Bi4Pb7Se13 in No. 12
functional: PBE0
energy of formation: -0.52 eV/atom

In3La in No. 221
functional: SCAN
lattice constant a: 4.753 Å
experiment: a = 4.732 Å

ZnBi2B2O7 in No. 32
functional: PBE+D3
elastic constant C33: 172 GPa
elastic constant C44: 55.5 GPa
elastic constant C66: 45.4 GPa

Fe2SiO4 in Pnma
functional: DFT (r2SCAN)
volume: 10.9 Å³/atom
experiment: volume = 10.97 Å³/atom (293 K, diffraction)

m-NbLaO4
functional: hybrid DFT (HSE06)
energy of formation: -3.27 eV/atom

alpha-LiBO2
functional: HSE06+D3
computed least direct gap: 7.72 eV
experiment: optical gap = 7.56 eV (vacuum-UV transmission cutoff)

Fe2BP3O12 in P63/m
functional: LAK
spin moment of Fe: 3.99 μB

Re2C in No. 194
functional: r2SCAN+rVV10
isotropic shear modulus: 288 GPa
isotropic Young's modulus: 707 GPa
isotropic Poisson's ratio: 0.228
elastic constant C11: 782 GPa
elastic constant C12: 240 GPa
elastic constant C13: 216 GPa

Cu3BiS3 in No. 19
functional: HSE06+D3
energy of formation: -0.30 eV/atom
experiment: formation enthalpy = -209.9 kJ/mol (powder, 298 K, EMF with solid electrolyte)

Ru4LaSb12 in No. 204
functional: HSE06, corrected for spin-orbit coupling
energy of formation: -0.50 eV/atom

rutile-type NiF2
functional: vdW-DF-cx
lattice constant a: 4.651 Å
lattice constant c: 3.065 Å
experiment: a = 4.65, c = 3.084 Å (diffraction)

zircon-type VTbO4
functional: revPBE
lattice constant a: 7.287 Å
lattice constant c: 6.362 Å
experiment: a = 7.166, c = 6.317 Å (zircon, powder x-ray diffraction)